Computed values

r²SCAN+rVV10 gives polar orthorhombic Hf0.5Zr0.5O2 (space group 29) with cation-site Cr at 6.25% and compensating O vacancies on 1.56% of the O sublattice (stress-free, one quasi-random Hf15Zr15Cr2O63 cell) a V per cation of 33.28 Å^3, an average anion off-centring along the polar direction, relative to the fluorite sites of 0.263 Å and a total magnetization of the cell, spin only, initialized ferromagnetically of 6 μ_B. ωB97M-V//ωB97X-D3(BJ) gives the gas-phase dissociation ZrCl3(NHMe)⁻ → ZrCl3 + NHMe⁻ (remark: not checked against measurements) a dissociation energy D_0 of 4.68 eV. CCSD(T)//ωB97X-D3(BJ) gives the gas-phase oxidative addition Rh(CH2CHCH2)(CO)2 + NH3 → RhH(CH2CHCH2)(NH2)(CO)2 (remark: the same calculation in ωB97M-V missed its lab check on activation energies; its basis overbinds saddles with such heavy atoms, so the barrier is probably too low) a H(TS) − H(separated reactants) at 298 K on the singlet (S = 0) surface of 161.5 kJ/mol. RPBE ΔSCF on r²SCAN+rVV10 geometries gives a C atom (in C6H7; bonded to 3 C, and to Ti of the surface) of reacted Pt(MeCp)Me3 (split into C3H9Pt (on Si and Ti) and C6H7 (on Ti)) on clean (001) face of TiSi2 in the C54 structure (coverage 0.64 per nm²) (remark: its lab check passed, but had no case like this; the thin slab distorts; the surface is metastable, as it has a lower form; other products may be lower) a C 1s binding energy (referenced to the Fermi level, calibrated to one measured line) of 284.65 eV. ωB97X-D3(BJ) gives the transition state of the gas-phase protolysis CoCp2 + HCOOH → Co(HCOO)Cp + CpH (doublet path) a breaking cobalt–carbon bond distance of 2.22 Å, a Mayer bond order of the breaking Co–C bond of 0.93, a breaking hydrogen–oxygen bond distance of 1.23 Å, a Mayer bond order of the breaking H–O bond of 0.44, a forming Co–O bond length of 1.95 Å and a MBO(Co···O) for the bond being formed of 0.49. r²SCAN+rVV10 predicts that a shorted SrRuO3(001)/BaTiO3(001)/SrRuO3(001) MFM stack (tetragonal P4mm ferroelectric, SrO electrode termination) (17 cation planes thick, ending in TiO2, cubic perovskite SrRuO3 strained to fit the film, abrupt single-domain model, at the interface that the polarization points away from) (remark: not checked against measurements) has an areal density of Ti(film)–O(electrode) contacts of 6.4 per nm², a smallest interatomic separation between film-side Ti and electrode-side O of 1.98 Å, an average Ti(film)–O(electrode) bond length of 1.98 Å, an areal density of O(film)–Sr(electrode) contacts of 25.4 per nm², a smallest interatomic separation between film-side O and electrode-side Sr of 2.69 Å and an average O(film)–Sr(electrode) bond length of 2.69 Å. r²SCAN on r²SCAN+rVV10 geometries predicts that a surface O atom (bonded to 3 Hf, and to Hf of the adsorbate; 1.0 Å below the adsorbate-free surface's top heavy atom) beside the adsorbed product of the step (O)2Hf(C5H5)(NMe2)* + H2O → (O)2Hf(C5H5)(OH)* + HNMe2 (earlier: HfCp(NMe2)3 binds at O-H and loses NMe2 as HNMe2, then the grafted group loses NMe2 as HNMe2 to another O-H) on (-111)-oriented monoclinic HfO2 after surface hydroxylation (2.3 × 10¹⁴ terminal and 2.3 × 10¹⁴ bridging OH groups/cm²) (coverage 0.76 per nm²) (remark: the product may have lower forms) has a ground-state QTAIM charge of O of -1.35 e and a Bader charge of O with the core hole (hole charge included) of -0.82 e. HSE06 on r²SCAN+rVV10 geometries gives zinc blende AlN with Ca on 8.33% of the cation sites and Hf on 8.33% of the cation sites (stress-free, one quasi-random Al40Ca4Hf4N48 cell) (remark: this method missed its lab check) a calculated bandgap (counting any defect levels) of 3.1 eV. PBE0-D3(BJ)//ωB97X-D3(BJ) predicts that the gas-phase dissociative electron attachment e⁻ + nPrCHO → CH2CH2CHO + CH3⁻ (parent molecule: butanal) (remark: not checked against measurements) has a thermochemical threshold E_th(0 K) of 3.75 eV. HSE06 ΔSCF predicts that an O atom (bonded to 1 Si at 1.61 Å and 2 Hf at 2.11 to 2.26 Å; 0.4 Å into the amorphous SiO2 from the SiO2/HfO2 interface nearest the channel's lower face) in a stack of HfO2/SiO2 on a (001)-oriented silicon substrate (remark: atoms' shifts narrowly missed their lab check; one small model of the interface) has an O 1s binding energy shift with respect to the average peak position within the amorphous SiO2 on the upper surface of the channel of -0.33 eV. HSE06 on r²SCAN geometries predicts that a Zn atom (neighbours O at 1.94, 1.95 and 1.96 Å; H at 1.78 Å; nearest metal Zn at 3.12 Å; 1.78 Å from the defect) at an O vacancy holding two H (charge 0; as two H on metals; the missing O was bonded to 4 In; nearest metals In at 2.3 Å, In at 2.6 Å, In at 2.6 Å, In at 2.8 Å and Zn at 3.0 Å) in amorphous indium-zinc oxide (1:2 In:Zn) (remark: such values missed their lab check; a learned potential made the glass) has a ⁶⁷Zn quadrupolar coupling constant C_Q of 23.7 MHz and an asymmetry parameter η of the electric field gradient tensor of 0.48. scalar-relativistic r²SCAN predicts that a neutral Si atom interacting with a neutral Xe atom in vacuum (lowest electronic state found, classical scattering by the repulsive part of the potential, Xe striking Si at rest, by laboratory energy) (remark: not checked against measurements) has a nuclear stopping cross section at 567 eV of 764 eV Å², a nuclear stopping cross section at 1702 eV of 1290 eV Å², a nuclear stopping cross section at 5675 eV of 2130 eV Å² and a nuclear stopping cross section at 17025 eV of 3000 eV Å². r²SCAN+rVV10 predicts that polar orthorhombic (Pca21) HfO2 with Ca on 3.12% of the cation sites and compensating vacancies on 1.56% of the O sites ((111) film at +3% biaxial strain, one quasi-random Hf31CaO63 cell, single domain, axis 1 the long one and 3 along the polarization as counted from fluorite) (remark: not checked against measurements) has an elastic constant C44 of 72 GPa, an elastic constant C55 of 45 GPa and an elastic constant C66 of 88 GPa. r²SCAN+rVV10 predicts that tetragonal (P42/nmc) ZrO2 with La on 12.5% of the cation sites and compensating vacancies on 3.12% of the O sites (clamped to the polar phase's (111) plane at +2% biaxial strain, in its own lowest orientation, one quasi-random Zr28La4O62 cell) (remark: the tetragonal cell is distorted, and is tetragonal only on average) has a V per cation of 35.64 Å^3 and an in-plane film stress, averaged over the two in-plane directions (tensile > 0) of 4.3 GPa. scalar-relativistic CCSD(T) gives a neutral V atom interacting with a neutral Lu atom in vacuum (lowest electronic state found, relative to the separate atoms) (remark: not checked against measurements) an interaction energy at a separation of 1.4 Å of 17.73 eV, an interaction energy at a separation of 1.5 Å of 10.51 eV, an interaction energy at a separation of 1.6 Å of 6.105 eV, an interaction energy at a separation of 2 Å of 0.330 eV and an interaction energy at a separation of 2.2 Å of -0.738 eV. transition-state theory on optB88-vdW//r²SCAN+rVV10 predicts that the reaction aniline → NHPh* + H* (by N-H scission, with the H going to the surface's O) on Ru(0001), with a quarter layer of O in hcp hollows (2×2) (1.01 nm² cell, gas at 10 Pa) (remark: r2SCAN+rVV10 missed its lab check on sticking probabilities; the saddle may be that of another motion; with estimated vibrations) has a base-10 logarithm of the unimolecular rate constant from the adsorbed state in s⁻¹ at 250 °C of 4.0. DFT (r2SCAN) predicts that an O atom (neighbours Zn at 1.96 Å (which has 4 O), Zn at 1.97 Å (4 O), In at 2.21 Å (6 O), Zn at 2.27 Å (5 O); 2.59 Å from the defect) at interstitial H (charge -1; as H on metal; nearest metals Ga at 1.6 Å, Zn at 2.1 Å, In at 3.1 Å, Zn at 3.2 Å and In at 3.3 Å) in amorphous In-Ga-Zn oxide (In:Ga:Zn = 3:1:2) (remark: such values missed their lab check; a learned potential made the glass; usually not the lowest form at this charge; includes a lasting rearrangement of the glass) has a ¹⁷O quadrupole coupling constant (C_Q) of -2.75 MHz and an asymmetry parameter η of the electric field gradient tensor of 0.83. rev-vdW-DF2 predicts that SiF3I_ads → SiF2I_ads + F_ads on silicon-terminated NiSi2(111) (remark: not checked against measurements) has a surface reaction energy ΔE, each adsorbate in its own cell of -0.71 eV. DFT (r2SCAN) gives an O atom (bonded to 1 Ga and 2 Zn at 1.82 to 1.99 Å) (the higher in coupling of 2 such) in amorphous gallium-zinc oxide (2:1 Ga:Zn) (defect-free, quenched sample 1) (remark: such values missed their lab check; a learned potential made the glass) a ¹⁷O quadrupole coupling constant (C_Q) of 4.27 MHz and an asymmetry parameter η of the electric field gradient tensor of 0.48. B2GP-PLYP-D3(BJ)//ωB97X-D3(BJ) gives the gas-phase dissociative electron attachment e⁻ + TaCl5(thf) → TaCl4(thf)⁻ + Cl (thf: tetrahydrofuran) (remark: not checked against measurements) a thermochemical threshold E_th(0 K) of 2.55 eV. transition-state theory on PBE0-D3(BJ) predicts that the gas-phase reaction Co(acac)3 + NH3 → Co(NH2)(acac)2 + Hacac (acac: acetylacetonato) (remark: not checked against measurements; the products need a change of spin; a lower saddle may have been missed; the barrier from the reactants' complex may be much higher) has a log10 of the pseudo-first-order rate constant in s⁻¹ at 100 Pa of co-reactant and 200 °C of -9.6, a log10 of the pseudo-first-order rate constant in s⁻¹ at 100 Pa of co-reactant and 300 °C of -7.4 and a log10 of the pseudo-first-order rate constant in s⁻¹ at 100 Pa of co-reactant and 400 °C of -5.8. ωB97X-D3(BJ) gives the gas-phase oxidative addition IrCp(CO) + CH4 → IrH(CH3)Cp(CO) a triplet-path activation entropy from the free reactants (298 K, 1 bar) of -120.1 J/(mol K) and a ZPE correction to ΔH‡ (triplet surface, relative to separated reactants) of -9.6 kJ/mol. PBEsol on HSE06 geometries predicts that Fe on Al's site in alpha-Al2O3 (space group R-3c) (charge -1, spin 2, about C1 symmetry, nucleus: Al with 6 O at 1.82 to 1.99 Å, 3.16 Å from the atom with the most spin) (remark: the isotropic part lacks core polarization) has a ²⁷Al Fermi contact coupling A_iso of 2.35 MHz and a ²⁷Al anisotropic hyperfine constant b (A∥ = a + 2b) of 0.66 MHz. DFT (PBEsol) gives D022 Ni3V (space group I4/mmm) a cell length a of 3.4799 Å and a unit-cell parameter c of 7.1106 Å. As measured, it has a = 3.543, c = 7.221 Å.